Computed values

| Formula | Space group | Case | Functional | Remark | Result | measured |
|---|---|---|---|---|---|---|
| orthorhombic Hg2Mn2S3Te | Pmmm | - | LDA | not the ground state | net magnetic moment 1.21 μB/atom | - |
| rhombohedral CIN | R3m | under 1 GPa | MN15-L | - | mean electron effective mass 0.72 m_e | - |
| L12 Cu3Au | Pm-3m | - | r2SCAN | - | calculated band gap 0.00 eV | band gap 0 eV (a metal, no gap) |
| HfNiSi2 | Pmn21 | on the lattice of NiPtSi2 | BEEF-vdW | - | density of states within about 0.2 eV of the Fermi level 0.316 states/eV per atom | - |
| monoclinic ZnHgCd2Se4 | Pm | - | r2SCAN0 | - | calculated band gap 1.95 eV | - |
| trigonal SnGeC10 | P3m1 | - | MS2 | - | density of states within about 0.4 eV of the Fermi level 0.126 states/eV per atom | - |
| orthorhombic NiTiSi4 | F222 | - | HSEsol+SOC | - | volume 12.8 Å³/atom | - |
| Mg3Zn3Se5Te | P3m1 | - | SevenNet-l3i5 (machine-learned potential) | - | shear modulus (Hill average) 17.76 GPa; Young's modulus (Hill average) 47.31 GPa; elastic constant C11 71.92 GPa; elastic constant C12 37.76 GPa; elastic constant C13 30.31 GPa; elastic constant C33 81.23 GPa | - |
| orthorhombic Au3Pd4V | Fmmm | -3% biaxial (001) strain at constant perpendicular cell length | PBEsol | doubtful | energy relative to the unstrained cell 39.74 meV/atom | - |
| orthorhombic CoTaSe5 | Cmcm | uniaxial [100] strain of +2.25% | HSE06 | - | calculated band gap 0.00 eV | - |
| tetragonal bismuth(III) oxybromide | - | (001) biaxial strain, ε = -3% | evGW0@r2SCAN | - | calculated smallest direct gap 4.636 eV; median energy of the optical transitions 7.662 eV | unstrained BiOBr (P4/nmm): smallest direct gap 3.0 eV (293 K, optical absorption) |
| tetragonal Pd4Au4Ge | I4/mmm | - | r2SCAN | - | bulk modulus 150 GPa | - |
| tetragonal CdCu2GeTe4 | I-4 | (001) biaxial strain, ε = -4.5% | r2SCAN | - | strain normal to the (001) plane 5.291 % | - |
| tetragonal Mg4KPAs2 | P4/mmm | under 3 GPa | PBEsol | - | hole mass (harmonic mean over directions) 0.490 m_e | - |
| cubic ZnCdNa2F6 | Fm-3m | - | HSE06 | - | volume 14.8 Å³/atom | - |
| monoclinic HgSn2PbS4 | P2/m | - | SCAN+rVV10 | - | density of states within about 0.2 eV of the Fermi level 0.188 states/eV per atom | - |
| rhombohedral Ga4In3Sb4As3 | R3m | +3.6% biaxial (0001) strain at constant perpendicular cell length | r2SCAN | - | mean distance to the nearest neighbour 2.648 Å; shortest distance from In to its first shell of neighbours 2.662 Å; longest distance from In to its first shell of neighbours 2.867 Å | - |
| FeAlGe | P4/nmm | - | LDA | - | density of states within about 0.2 eV of the Fermi level 0.611 states/eV per atom | - |
| orthorhombic MgPb2Se3 | Immm | (001) biaxial strain, ε = +1% | MACE-MPA-0 (machine-learned potential) | - | volume 27.5 Å³/atom | - |
| rhombohedral BiPTe3 | R3m | - | RPA@r2SCAN | - | formation energy 0.03 eV/atom | - |
| orthorhombic Ir5RuMoTa | Pmm2 | - | PBEsol | - | formation energy -0.45 eV/atom | - |
| RhCo7 | P-6m2 | -2.4% biaxial strain in the (11-20) plane | PBEsol | - | volume 10.6 Å³/atom | - |
| orthorhombic Pb3Si | Pmma | - | r2SCAN | - | volume 35.7 Å³/atom | - |
| tetragonal AlIn4Hf5 | P4/mmm | - | PBEsol+SOC | - | formation energy -0.26 eV/atom | - |
| YGaSiGe | P4/mmm | - | PBEsol | - | formation energy -0.47 eV/atom | - |
| monoclinic ZnHgSe2 | Cm | uniaxial [11-20] strain of -1.5% | PET-MAD-S 1.6 (machine-learned potential) | - | volume 26.0 Å³/atom | - |
| tetragonal V2MgO4 | I41/amd | under 2.5 GPa | CAM-B3LYP | - | largest spin moment on one atom 1.805 μB | V2MgO4 (I41/amd) at ambient pressure: ordered moment 0.7 μB (for V, neutron diffraction) |
| monoclinic C13H10N4O5 | C2 | - | HSE06+D3(BJ) | doubtful | hole mass (harmonic mean over directions) 3.469 m_e | - |
| orthorhombic Ni2RhCr | F222 | +2.4% biaxial (001) strain at constant perpendicular cell length | r2SCAN | - | net magnetic moment 0.21 μB/atom | - |
| monoclinic AuAg7Ca2P4 | Pm | (001) biaxial strain, ε = -2.4% | HSE06 | - | calculated band gap 0.00 eV | - |
| trigonal SnMg2Te3 | P-3m1 | - | r2SCAN | - | density 5.340 g/cm³; mean distance to the nearest neighbour 3.023 Å; lattice constant a 4.313 Å; lattice constant c 10.62 Å; mean distance from the Mg site to its 6 nearest neighbours 3.001 Å | - |
| RbKAgAs | P21/m | - | SOGGA | - | hole mass (harmonic mean over directions) 2.168 m_e | - |